DFT results

Sr2ScNbO6 (C2/c, monoclinic); SevenNet-l3i5+D3(BJ) (machine-learned potential); cell volume per atom 13 Å³/atom
Hf2ZrSiO8 (I-42m); DFT-PBEsol; theoretical lowest direct bandgap 4.223 eV
Ga2NP (P-6m2, hexagonal); rev-vdW-DF2 (remark: doubtful); mean density of states in a window of roughly ±0.2 eV centred on E_F 0.084 states/eV per atom
GeCrTe3 (R-3, rhombohedral); PBE+D3(BJ); maximum local spin moment 2.804 Bohr magnetons [experiment: ordered moment 3 μB (layered van der Waals crystal, ferromagnetic, single crystal, for Cr, 10 K, magnetization)]